{"formula": "Ga3AlN4", "sg": "Cm", "case": "+3% uniaxial strain along [001], other dimensions held", "xc": "DFT-PBEsol", "mh* (harmonic average over directions) [m0]": 0.461, "elastic strain energy [meV/atom]": 10.47, "uniaxial normal stress (compression negative) [GPa]": 10.06}
{"formula": "cubic ordered Ge0.125Si0.875", "sg": "P-43m", "case": "-1.2% (001) biaxial strain", "xc": "DFT-PBE", "elastic strain energy [meV/atom]": 3.116, "mean in-plane stress σ∥ (positive = tensile) [GPa]": -2.011}
{"formula": "HfWMo2N4", "sg": "C2/m", "case": "+3% biaxial strain in the (001) plane", "xc": "DFT-PBE", "mean atomic volume [A^3/atom]": 11.0}
{"formula": "trigonal GaBNP", "sg": "P3m1", "xc": "DFT (LDA)", "electronic DOS in a window of about ±0.2 eV centered on the Fermi energy [states/eV per atom]": 0.156, "Fermi-surface average of vF [10⁵ m/s]": 11.87}
{"formula": "monoclinic ordered Hf0.5Ti0.5N", "sg": "C2/m", "case": "atomic ordering with R-3m symmetry", "xc": "DFT-r2SCAN", "calculated VBM–CBM gap [eV]": 0.00}
{"formula": "hexagonal CoSb6Te2", "sg": "P-62m", "case": "pressurized to 3 GPa", "xc": "r²SCAN+SOC", "density of states at the Fermi energy [states/eV per atom]": 0.607}
{"formula": "rock salt PbSe", "case": "initial structure: rock salt", "xc": "revPBE", "remark": "doubtful: it includes the strain energy of another functional's geometry", "formation enthalpy [eV per atom]": -0.53, "experiment": "formation enthalpy -102.9 kJ/mol (298 K)"}
{"formula": "hexagonal SnSSe", "sg": "P6_3mc", "case": "+0.8% (0001) biaxial strain", "xc": "PET-OMat-S+D3(BJ) (machine-learned potential)", "elastic strain energy [meV/atom]": 1.265, "mean in-plane stress σ∥ (positive = tensile) [GPa]": 1.012}
{"formula": "L12 Zn3Nb", "xc": "DFT-PBEsol", "electronic DOS in a window of about ±0.2 eV centered on the Fermi energy [states/eV per atom]": 0.340, "Fermi-surface average of vF [10⁵ m/s]": 5.555}
{"formula": "tetragonal IrMnTi2", "sg": "P4/mmm", "xc": "DFT-PBEsol", "formation enthalpy [eV per atom]": -0.70}
{"formula": "trigonal Zn6Te5Se", "sg": "P31m", "xc": "MACE-MPA-0 (machine-learned potential)", "remark": "without LO-TO splitting", "top zone-centre optical mode [cm⁻¹]": 185}
{"formula": "tetragonal SnZrBa2O6", "sg": "P4/mmm", "case": "uniaxially strained by -3% along [001], zero transverse strain", "xc": "DFT-PBEsol", "me* [m0]": 0.33}
{"formula": "hexagonal GeSi2C3", "sg": "P6_3mc", "case": "-2.4% (11-20) biaxial strain", "xc": "HSEsol", "calculated smallest direct gap [eV]": 4.168}
{"formula": "rhombohedral Ti3WC4", "sg": "R-3m", "case": "-1% (0001) biaxial strain", "xc": "GFN1-xTB (tight binding)", "mean atomic volume [A^3/atom]": 9.5}
{"formula": "tetragonal WV2C3", "sg": "I4/mmm", "xc": "DFT-PBE", "mean atomic volume [A^3/atom]": 9.6}
{"formula": "orthorhombic BaI2", "sg": "Pnma", "xc": "DFT-PBE", "a-axis lattice constant [Å]": 8.971, "b-axis length [Å]": 5.429, "lattice constant c [Å]": 10.84, "density ρ [g cm⁻³]": 4.921, "⟨dNN⟩ [Å]": 3.543, "shortest bond length from Ba to its first coordination sphere [Å]": 3.526, "experiment": "a = 8.922, b = 5.304, c = 10.695 Å (quoted from Brackett et al., on the paper's own axes), density 5.15 g/cm³ (C23)"}
{"formula": "monoclinic Cd2Y2RbKAs4", "sg": "Cm", "case": "+3% biaxial (001) strain at constant perpendicular cell length", "xc": "DFT-PBEsol", "me* [m0]": 0.23}
{"formula": "GaAlAsSb", "sg": "P3m1", "case": "+1.6% uniaxial strain along [0001]", "xc": "PBE+D3(BJ)", "lowest zone-centre optic mode frequency (negative when imaginary) [cm⁻¹]": 50.38}
{"formula": "rhombohedral GaAlSc2O6", "sg": "R3", "case": "+1.2% (0001) biaxial strain", "xc": "DFT-PBE", "mean atomic volume [A^3/atom]": 10.7}
{"formula": "Na2ZnSnO4", "sg": "C2/m", "xc": "r²SCAN0", "calculated VBM–CBM gap [eV]": 4.51}
{"formula": "tetragonal AlScLa2O6", "sg": "P4/mmm", "xc": "DFT-PBEsol", "a-axis lattice constant [Å]": 3.920, "lattice constant c [Å]": 7.717, "density ρ [g cm⁻³]": 6.242, "⟨dNN⟩ [Å]": 2.065}
{"formula": "KNaTa2S6", "sg": "P4/mmm", "xc": "DFT-PBEsol", "lowest zone-centre optic mode frequency (negative when imaginary) [cm⁻¹]": -32.02}
{"formula": "tetragonal PbGeTi2O6", "sg": "P4/mmm", "case": "lattice fixed to that of PbSnTi2O6", "xc": "DFT-PBEsol", "calculated VBM–CBM gap [eV]": 1.80}
{"formula": "Al2SeS", "sg": "R3m", "xc": "PET-OMAD-S+D3(BJ) (machine-learned potential)", "mean atomic volume [A^3/atom]": 21.8}
{"formula": "hexagonal LiO", "sg": "P63/mmc", "case": "+0.8% uniaxial strain along [11-20]", "xc": "HSE06@PBE", "calculated smallest direct gap [eV]": 4.233, "experiment": "unstrained LiO (P63/mmc): optical gap 3.0 eV (powder, 295 K, UV/Vis diffuse reflectance)"}
{"formula": "rhombohedral Au3AgO2", "sg": "R-3m", "xc": "PBE+U+D3(BJ)", "elastic tensor component C13 [GPa]": 65.55, "elastic tensor component C33 [GPa]": 89.51, "elastic tensor component C44 [GPa]": 4.17, "ν (Hill average)": 0.444, "longitudinal wave velocity of the polycrystalline aggregate [km s⁻¹]": 2.697, "vt (polycrystal) [km s⁻¹]": 0.856}
{"formula": "Fe4Co2PtNi", "sg": "Amm2", "case": "-3.6% uniaxial strain along [100]", "xc": "DFT-PBEsol", "net spin moment [μB per atom]": 1.84}
{"formula": "orthorhombic Cu3Sr2O5", "sg": "Immm", "case": "-1% (100) biaxial strain", "xc": "PBE+D3", "calculated VBM–CBM gap [eV]": 0.00}
{"formula": "trigonal AlAgCo", "sg": "P3m1", "case": "+0.8% (0001) biaxial strain", "xc": "EAM (force field)", "elastic strain energy [meV/atom]": 1.363, "mean in-plane stress σ∥ (positive = tensile) [GPa]": 1.800}
{"formula": "trigonal BiAlO4", "sg": "P3_221", "xc": "SevenNet-l3i5+D3(BJ) (machine-learned potential)", "mean atomic volume [A^3/atom]": 14.6}
{"formula": "2H delafossite GaCuO2", "case": "+0.8% (0001) biaxial strain", "xc": "HSE06+D3(BJ)", "calculated VBM–CBM gap [eV]": 2.17, "experiment": "unstrained GaCuO2 (phase not stated): optical gap 3.6 eV (direct absorption edge, at F and L points)"}
{"formula": "fluorite-type Sn2Pt", "sg": "Fm-3m", "xc": "DFT-PBEsol", "electronic DOS in a window of about ±0.2 eV centered on the Fermi energy [states/eV per atom]": 0.347, "Fermi-surface average of vF [10⁵ m/s]": 8.810, "G_Hill [GPa]": 26.91, "Hill-averaged Young's modulus [GPa]": 74.46, "elastic tensor component C11 [GPa]": 149.9, "elastic tensor component C12 [GPa]": 84.67}